Computed values

Compound; Space group; Case; expt.; Theory; Result
D03-ordered Fe3Al; -; uniaxial strain ε = +1.5% along [110]; unstrained Fe3Al (Fm-3m): saturation moment per atom 1.3 μB; DFT (PBEsol); magnetic moment 1.46 μB per atom
Au1 Ga2 Zn1; Cmcm; in the unit cell of CuZnGa2; -; r2SCAN+SOC; mean density of states in a window of roughly ±0.2 eV centred on EF 0.221 states/eV per atom
Nb1 O8 V1 Zr2; Cmm2; -; -; SCAN; "mean density of states in a window of roughly ±0.4 eV centred on EF 0.244 states/eV per atom; spin polarisation in the vicinity of the Fermi level 99.99 %; max. atomic spin moment ms 1.800 μ_B"
beta-Mo2N; -; uniaxial strain ε = +2.4% along [110]; unstrained Mo2N (I41/amd): volume 11.76 Å³/atom (diffraction); MACE-MPA-0 (machine-learned potential); volume per atom 12.4 Å^3/atom